Computed values

| Crystal | Symmetry | System | Functional | Remark | Result | measured |
|---|---|---|---|---|---|---|
| BaUO4 | I41/a | (001) surface | r2SCAN+rVV10 | perhaps lowered by a distortion | surface energy 0.41 J/m² | - |
| mullite-type Al5O6(BO3) | - | - | DFT (r2SCAN) | - | energy of formation -3.20 eV per atom | - |
| sodium tin sulfide Na2SnS2 | Pnma | - | hybrid DFT (HSE06) | - | calculated least direct gap 2.46 eV | - |
| samarium vanadium boride SmVB4 | Pbam | (121) face | DFT (r2SCAN) | - | surface energy 2.69 J/m² | - |
| cesium rubidium niobium nitride CsRbNb2N4 | Pbca | Zr at the Nb position (Zr_Nb) | a hydrogen-like model (on r2SCAN's band mass) | a hydrogen-like estimate | defect's acceptor level, above the valence-band top 0.05 eV; defect's deepest level, from the nearer band edge 0.05 eV | - |
| kappa-Co3AlC | Pm-3m | - | DFT (r2SCAN) | - | largest atomic moment 0.99 μB; magnetisation 0.65 T; size of the spin polarisation at Fermi level 5 %; lead of parallel spins over the best other order 19 meV per magnetic atom | - |
| ZrMoRu2As2 | P21/m | - | DFT (PBEsol) | - | density 9.78 g/cm³; states at Fermi level 0.64 per eV per atom | - |
| Sm4N2Se3 | C2/m | - | the Hubbard-I limit (on PBEsol, with multiplets scaled to measurement) | - | f ion's valence in the Hubbard-I limit 3; energy to bring an electron from the filled bands into the f shell, in the Hubbard-I limit 2.9 eV | - |
| cesium hafnium fluoride Cs2HfF6 | P-3m1 | - | r2SCAN+rVV10 | - | volume 18.8 Å³ per atom | volume = 19.65 Å³/atom (diffraction) |
| lutetium platinum silicide LuPt2Si2 | Fmmm | - | DFT (r2SCAN) | - | net moment 0.00 μB per atom | - |
| lithium iridium boride LiIrB | Fddd | (111) face | DFT (PBE) | - | surface energy 1.65 J/m² | - |
| PrCo4B4 | P42/n | - | DFT (r2SCAN) | 4f moments left out; the magnetic order is undecided | largest atomic moment 0.22 μB; magnetisation 0.00 T; size of the spin polarisation at Fermi level 0.0 %; lead of parallel spins over the best other order 0.0 meV per magnetic atom | - |
| Ge1 P1 S1 Tl1 | Pmn21 | - | hybrid DFT (HSE06) | - | calculated least direct gap 1.47 eV | - |
| cesium lithium yttrium oxide CsLiY2O4 | R3m | - | DFT (r2SCAN) | - | volume 15.6 Å³ per atom | - |
| Gd-Y-Pt-Pb compound Gd3Y2Pt2Pb | C2/m | - | DFT (r2SCAN) | the magnetic order is undecided | largest atomic moment 7.30 μB; magnetisation 0.00 T; size of the spin polarisation at Fermi level 0.0 %; lead of parallel spins over the best other order -3 meV per magnetic atom | - |
| single Ga dopant in Y2O3 at a relative chemical potential Δμ(O) of −3 eV | - | - | VASP (PBEsol, Makov-Payne) | - | relaxation energy of the first electron 1.14 eV; optical depth of the first electron 1.38 eV; correlation energy U -0.564 eV; binding energy 0.000 eV | - |